{"compound": "InScO3", "space_group": "R32", "system": "R32 configuration, 88% heteroatomic pairs", "method": "MACE-MPA-0 (machine-learned potential)", "Voigt–Reuss–Hill shear modulus [GPa]": 69.76, "modulus of elasticity (Hill average) [GPa]": 183.2, "highest phonon frequency at q = 0 for the cell used in the calculation [cm-1]": 623.0, "energy relative to the ordered R3c structure [meV per atom]": 3.693}
{"compound": "MoReO6", "space_group": "P4mm", "method": "PET-OMat-S (machine-learned potential)", "Voigt–Reuss–Hill shear modulus [GPa]": 87.10, "modulus of elasticity (Hill average) [GPa]": 221.4, "second-order elastic constant C11 [GPa]": 345.3, "second-order elastic constant C12 [GPa]": 210.2, "second-order elastic constant C13 [GPa]": 103.1, "second-order elastic constant C33 [GPa]": 145.5}
{"compound": "rutile HfO2", "space_group": "P42/mnm", "method": "AM05", "Voigt–Reuss–Hill shear modulus [GPa]": 106.8, "modulus of elasticity (Hill average) [GPa]": 277.1, "second-order elastic constant C11 [GPa]": 283.8, "second-order elastic constant C12 [GPa]": 199.8, "second-order elastic constant C13 [GPa]": 155.8, "lab value": "HfO2 (P21/c): shear modulus 109.2 GPa (powder, sonic resonance at room temperature); HfO2 (phase not stated): Young's modulus 220 GPa"}
{"compound": "tetragonal InAgS2", "method": "DFT-PBE", "Voigt–Reuss–Hill shear modulus [GPa]": 16.05, "modulus of elasticity (Hill average) [GPa]": 43.69, "second-order elastic constant C11 [GPa]": 64.70, "second-order elastic constant C12 [GPa]": 45.99, "second-order elastic constant C13 [GPa]": 46.22}
{"compound": "Pb3S2Se", "space_group": "P-3m1", "method": "DFT-PBEsol", "Voigt–Reuss–Hill shear modulus [GPa]": 32.11, "modulus of elasticity (Hill average) [GPa]": 81.32, "second-order elastic constant C11 [GPa]": 98.96, "second-order elastic constant C12 [GPa]": 30.03, "second-order elastic constant C13 [GPa]": 45.31, "second-order elastic constant C33 [GPa]": 82.98}
{"compound": "In4SbAs3", "space_group": "P-43m", "method": "DFT (LDA)", "Voigt–Reuss–Hill shear modulus [GPa]": 25.87, "modulus of elasticity (Hill average) [GPa]": 67.18, "second-order elastic constant C11 [GPa]": 78.37, "second-order elastic constant C12 [GPa]": 44.16, "second-order elastic constant C44 [GPa]": 34.14, "ν_VRH": 0.298}
{"compound": "Al2RhRu3Ti2", "space_group": "P4/mmm", "method": "PET-OMAD-S (machine-learned potential)", "Voigt–Reuss–Hill shear modulus [GPa]": 101.7, "modulus of elasticity (Hill average) [GPa]": 260.9, "second-order elastic constant C11 [GPa]": 342.8, "second-order elastic constant C12 [GPa]": 142.2, "second-order elastic constant C13 [GPa]": 122.8, "second-order elastic constant C33 [GPa]": 344.0}
{"compound": "zinc-blende SiGe", "method": "PET-MAD-S 1.6 (machine-learned potential)", "Voigt–Reuss–Hill shear modulus [GPa]": 47.43, "modulus of elasticity (Hill average) [GPa]": 118.3, "relative energy E_rel (reference: P3m1 structure) [meV per atom]": 1.31, "ν_VRH": 0.247, "Vickers hardness (empirical model) [GPa]": 7.162, "isotropic aggregate V_P [km s⁻¹]": 6.013}
{"compound": "Na6BiSbO8", "space_group": "P2", "method": "SevenNet-0 (machine-learned potential)", "Voigt–Reuss–Hill shear modulus [GPa]": 36.74, "modulus of elasticity (Hill average) [GPa]": 92.37}
{"compound": "HgZnSeTe", "space_group": "P3m1", "method": "PET-MAD-S 1.6 (machine-learned potential)", "Voigt–Reuss–Hill shear modulus [GPa]": 19.47, "modulus of elasticity (Hill average) [GPa]": 51.34, "second-order elastic constant C11 [GPa]": 72.32, "second-order elastic constant C12 [GPa]": 35.73, "second-order elastic constant C13 [GPa]": 28.44, "second-order elastic constant C33 [GPa]": 95.37}
{"compound": "Pd5Fe3", "space_group": "Pmm2", "method": "MACE-MPA-0 (machine-learned potential)", "Voigt–Reuss–Hill shear modulus [GPa]": 54.93, "modulus of elasticity (Hill average) [GPa]": 148.2}
{"compound": "Zr2SnPbO6", "space_group": "P4/mmm", "method": "SevenNet-0 (machine-learned potential)", "Voigt–Reuss–Hill shear modulus [GPa]": 64.82, "modulus of elasticity (Hill average) [GPa]": 171.4, "second-order elastic constant C11 [GPa]": 292.8, "second-order elastic constant C12 [GPa]": 96.75, "second-order elastic constant C13 [GPa]": 93.89, "second-order elastic constant C33 [GPa]": 294.6}
{"compound": "MoPb2", "space_group": "P6222", "method": "PET-MAD-S 1.6 (machine-learned potential)", "Voigt–Reuss–Hill shear modulus [GPa]": 48.14, "modulus of elasticity (Hill average) [GPa]": 123.6, "second-order elastic constant C11 [GPa]": 145.7, "second-order elastic constant C12 [GPa]": 51.54, "second-order elastic constant C13 [GPa]": 70.96, "second-order elastic constant C33 [GPa]": 192.8}
{"compound": "NaMgLaMoO6", "space_group": "F-43m", "method": "PET-OMat-S+D3(BJ) (machine-learned potential)", "Voigt–Reuss–Hill shear modulus [GPa]": 43.71, "modulus of elasticity (Hill average) [GPa]": 119.2, "second-order elastic constant C11 [GPa]": 258.6, "second-order elastic constant C12 [GPa]": 88.26, "second-order elastic constant C44 [GPa]": 27.01, "ν_VRH": 0.363}
{"compound": "Y6AlN7", "space_group": "C2/m", "method": "SevenNet-l3i5 (machine-learned potential)", "Voigt–Reuss–Hill shear modulus [GPa]": 94.42, "modulus of elasticity (Hill average) [GPa]": 235.8, "ν_VRH": 0.249, "isotropic aggregate V_P [km s⁻¹]": 7.138, "polycrystalline transverse sound velocity [km s⁻¹]": 4.129, "elastic Debye temperature θ_D [K]": 564.8}
{"compound": "calcite-type GaBO3", "space_group": "R-3c", "method": "PET-OMat-S (machine-learned potential)", "Voigt–Reuss–Hill shear modulus [GPa]": 96.32, "modulus of elasticity (Hill average) [GPa]": 244.6, "second-order elastic constant C11 [GPa]": 400.1, "second-order elastic constant C12 [GPa]": 141.4, "second-order elastic constant C13 [GPa]": 81.60, "second-order elastic constant C33 [GPa]": 248.7}
{"compound": "Al2PSb", "space_group": "P-4m2", "system": "fixed Al2AsSb cell", "method": "MACE-MPA-0 (machine-learned potential)", "Voigt–Reuss–Hill shear modulus [GPa]": 31.22, "modulus of elasticity (Hill average) [GPa]": 77.38, "second-order elastic constant C11 [GPa]": 94.51, "second-order elastic constant C12 [GPa]": 18.74, "second-order elastic constant C13 [GPa]": 35.06, "second-order elastic constant C33 [GPa]": 78.12}
{"compound": "Mg3ZnO4", "space_group": "Pm-3m", "method": "CHGNet 0.3.0 (machine-learned potential)", "Voigt–Reuss–Hill shear modulus [GPa]": 70.95, "modulus of elasticity (Hill average) [GPa]": 180.8, "second-order elastic constant C11 [GPa]": 212.4, "second-order elastic constant C12 [GPa]": 93.82, "second-order elastic constant C44 [GPa]": 79.98, "ν_VRH": 0.274}
{"compound": "Mo2Ni3Ag3", "space_group": "Pm", "method": "PET-OMat-S (machine-learned potential)", "Voigt–Reuss–Hill shear modulus [GPa]": 33.59, "modulus of elasticity (Hill average) [GPa]": 93.21, "ν_VRH": 0.388, "isotropic aggregate V_P [km s⁻¹]": 4.312, "polycrystalline transverse sound velocity [km s⁻¹]": 1.848, "elastic Debye temperature θ_D [K]": 254.4}
{"compound": "CdS", "space_group": "F-43m", "system": "fixed CdSe cell", "method": "DFT-PBE", "Voigt–Reuss–Hill shear modulus [GPa]": 18.08, "modulus of elasticity (Hill average) [GPa]": 44.48, "second-order elastic constant C11 [GPa]": 43.60, "second-order elastic constant C12 [GPa]": 19.35, "second-order elastic constant C44 [GPa]": 23.64, "lab value": "unstrained CdS (hexagonal, P63mc): shear modulus 15 GPa (polycrystal, 293 K), Young's modulus 42 GPa (293 K, polycrystal average from single-crystal data)"}
{"compound": "rock-salt InN", "method": "CHGNet 0.3.0 (machine-learned potential)", "Voigt–Reuss–Hill shear modulus [GPa]": 34.47, "modulus of elasticity (Hill average) [GPa]": 92.67, "second-order elastic constant C11 [GPa]": 133.3, "second-order elastic constant C12 [GPa]": 81.96, "second-order elastic constant C44 [GPa]": 41.97, "ν_VRH": 0.344}
{"compound": "Cd2STe", "space_group": "P3m1", "method": "PET-MAD-S 1.6+D3(BJ) (machine-learned potential)", "Voigt–Reuss–Hill shear modulus [GPa]": 14.37, "modulus of elasticity (Hill average) [GPa]": 39.27, "second-order elastic constant C11 [GPa]": 69.71, "second-order elastic constant C12 [GPa]": 39.31, "second-order elastic constant C13 [GPa]": 35.93, "second-order elastic constant C33 [GPa]": 79.56}
{"compound": "Ni11Fe4Mn", "space_group": "Cm", "method": "MACE-MPA-0 (machine-learned potential)", "Voigt–Reuss–Hill shear modulus [GPa]": 94.20, "modulus of elasticity (Hill average) [GPa]": 242.7, "ν_VRH": 0.288, "isotropic aggregate V_P [km s⁻¹]": 6.106, "polycrystalline transverse sound velocity [km s⁻¹]": 3.331, "elastic Debye temperature θ_D [K]": 493.0}
{"compound": "Cu2BiSb", "space_group": "P-6m2", "method": "PET-OMAD-S (machine-learned potential)", "Voigt–Reuss–Hill shear modulus [GPa]": 31.76, "modulus of elasticity (Hill average) [GPa]": 84.18, "second-order elastic constant C11 [GPa]": 118.3, "second-order elastic constant C12 [GPa]": 65.69, "second-order elastic constant C13 [GPa]": 56.97, "second-order elastic constant C33 [GPa]": 127.8}
{"compound": "PbZnCdO4", "space_group": "Pmma", "method": "DFT-r2SCAN", "Voigt–Reuss–Hill shear modulus [GPa]": 44.06, "modulus of elasticity (Hill average) [GPa]": 119.5, "ν_VRH": 0.356, "isotropic aggregate V_P [km s⁻¹]": 5.003, "polycrystalline transverse sound velocity [km s⁻¹]": 2.367}
{"compound": "cinnabar-type CdTe", "method": "DFT-PBE", "Voigt–Reuss–Hill shear modulus [GPa]": 15.38, "modulus of elasticity (Hill average) [GPa]": 40.72, "second-order elastic constant C11 [GPa]": 55.09, "second-order elastic constant C12 [GPa]": 23.49, "second-order elastic constant C13 [GPa]": 32.29, "second-order elastic constant C33 [GPa]": 63.70, "lab value": "CdTe (F-43m): shear modulus 13.9 GPa (polycrystal); CdTe (cubic, F-43m): Young's modulus 36.52 GPa"}
{"compound": "rock-salt CdO", "method": "PET-OMat-S (machine-learned potential)", "Voigt–Reuss–Hill shear modulus [GPa]": 41.99, "modulus of elasticity (Hill average) [GPa]": 113.0, "ν_VRH": 0.346, "isotropic aggregate V_P [km s⁻¹]": 4.785, "polycrystalline transverse sound velocity [km s⁻¹]": 2.322, "elastic Debye temperature θ_D [K]": 324.8, "lab value": "Debye temperature 450 K"}
{"compound": "AgNiV", "space_group": "Imm2", "method": "PET-OMat-S (machine-learned potential)", "Voigt–Reuss–Hill shear modulus [GPa]": 48.61, "modulus of elasticity (Hill average) [GPa]": 131.3, "ν_VRH": 0.351, "isotropic aggregate V_P [km s⁻¹]": 4.924, "polycrystalline transverse sound velocity [km s⁻¹]": 2.359, "elastic Debye temperature θ_D [K]": 329.4}
{"compound": "Fe3Ni4Hg", "space_group": "Pmmm", "method": "PET-OMat-S (machine-learned potential)", "Voigt–Reuss–Hill shear modulus [GPa]": 66.89, "modulus of elasticity (Hill average) [GPa]": 168.5}
{"compound": "CuPTe2", "space_group": "P-4m2", "method": "SevenNet-0 (machine-learned potential)", "Voigt–Reuss–Hill shear modulus [GPa]": 5.91, "modulus of elasticity (Hill average) [GPa]": 16.87, "second-order elastic constant C11 [GPa]": 87.52, "second-order elastic constant C12 [GPa]": 71.52, "second-order elastic constant C13 [GPa]": 40.69, "second-order elastic constant C33 [GPa]": 28.05}
{"compound": "AlIn2NAs2", "space_group": "I-4m2", "method": "DFT-PBE", "remark": "doubtful", "Voigt–Reuss–Hill shear modulus [GPa]": 32.96, "modulus of elasticity (Hill average) [GPa]": 85.60, "second-order elastic constant C11 [GPa]": 121.7, "second-order elastic constant C12 [GPa]": 39.23, "second-order elastic constant C13 [GPa]": 54.49, "second-order elastic constant C33 [GPa]": 98.36}
{"compound": "rock-salt CaO", "space_group": "Fm-3m", "method": "DFT-r2SCAN", "Voigt–Reuss–Hill shear modulus [GPa]": 82.11, "modulus of elasticity (Hill average) [GPa]": 199.7, "second-order elastic constant C11 [GPa]": 234.6, "second-order elastic constant C12 [GPa]": 58.39, "second-order elastic constant C44 [GPa]": 78.35, "lab value": "shear modulus 81.2 GPa (lime, 298 K), Young's modulus 200 GPa (ceramic), C11 224 GPa (lime, single crystal, 298 K), C12 59 GPa (NaCl type, single crystal, 298 K), C44 80.32 GPa (rock salt, 298 K, sound velocities)"}